| crystal | symmetry | system | experiment | theory | remark | result |
|---|---|---|---|---|---|---|
| Mn<sub>7</sub>Co | Fm-3m | Ni dopant on a Co site (Ni<sub>Co</sub>), substitution level 1/4 | - | PBEsol | - | DOS within ~0.4 eV of E<sub>F</sub> 1.397 states/eV per atom; spin polarization near the Fermi level 0.03 % |
| Pd<sub>7</sub>SnP<sub>2</sub> | Fmmm | - | - | WC | - | DOS within ~0.4 eV of E<sub>F</sub> 0.437 states/eV per atom |
| (11-20) Co<sub>2</sub>AuCu<sub>3</sub>Sn<sub>6</sub> surface | P312 | 3.5 Å thick | - | AM05 | - | calculated energy band gap 0.00 eV |
| Y<sub>5</sub>ScGa<sub>2</sub>O<sub>2</sub> | Amm2 | - | - | MACE-MPA-0 (machine-learned potential) | - | enthalpy of formation -1.51 eV/atom |
| ZnCd<sub>5</sub>Se<sub>3</sub>Te<sub>2</sub>S | Pm | - | - | PET-MAD-S 1.6 (machine-learned potential) | - | transverse acoustic velocity v<sub>T</sub> in polycrystalline form 1.722 km s⁻¹; Debye temperature Θ<sub>D</sub> from the average sound velocity 187.0 K |
| Cd<sub>5</sub>Zn<sub>2</sub>Se<sub>7</sub> | R3m | Te dopant on a Se site (Te<sub>Se</sub>) (site 3 of 7), substitution level 1/21 | - | PET-OMat-S+D3(BJ) (machine-learned potential) | - | energy of substitution 0.33 eV |
| ferroelectric LiTaO<sub>3</sub> | R3c | Co dopant on a Li site (Co<sub>Li</sub>), substitution level 1/8 | undoped LiTaO3 (R3c): band gap 4.8 eV (powder, UV-vis diffuse reflectance) | HSEsol | doubtful | calculated maximum gap around the Fermi energy 1.782 eV |
| (001) AgAuTe surface | C2/m | 16.7 Å thick | - | PBEsol | - | DOS within ~0.2 eV of E<sub>F</sub> 0.167 states/eV per atom |
| Ni3Bi2Se2 | C2/m | Pd substituting for Ni (site 1 of 3), 1 in 12 | - | PBEsol | - | energy of substitution -0.21 eV |
| (110) Cs<sub>2</sub>ZrCl<sub>4</sub>Br<sub>2</sub> surface | C2/m | 12.7 Å thick | - | r2SCAN | - | EA 2.62 eV |
| GaGeSe | R-3m | neutral Ga on the Ge site (Ga<sub>Ge</sub>), 24-atom cell, chemical potentials of the pure elements | - | PET-OMat-S+D3(BJ) (machine-learned potential) | - | defect formation enthalpy ΔH<sub>f</sub> 0.52 eV |
| SrAgCuGe2 | I-4m2 | - | - | HSE06 | - | enthalpy of formation -0.33 eV/atom |
| Nb<sub>2</sub>Co<sub>3</sub>Al | P6<sub>3</sub>/mmc | - | - | r2SCAN | - | DOS within ~0.4 eV of E<sub>F</sub> 1.193 states/eV per atom |
| TaWMo<sub>2</sub> | - | thin film exposing the (010) face, around 9 Å in thickness, indices relative to the ordered structure's axes, outermost Mo exchanged for Ru | - | rMS-RPBEl | - | DOS within ~0.2 eV of E<sub>F</sub> 0.923 states/eV per atom |
| FeRh<sub>4</sub>AuGa<sub>2</sub> | P4/mmm | neutral Ga-site vacancy (V<sub>Ga</sub>) (next to 4 Au and 8 Rh), supercell of 32 atoms | - | PBEsol | doubtful | total spin moment m<sub>s</sub> of the cell 16.59 μB |
| Ca<sub>3</sub>LaPt<sub>8</sub> | P1 | neutral Ca-site vacancy (V<sub>Ca</sub>) (next to 3 Ca, 1 La and 12 Pt), 36-atom cell, chemical potentials of the pure elements | - | HSE06 | doubtful: it includes the strain energy of another functional's geometry | defect formation enthalpy ΔH<sub>f</sub> 2.06 eV |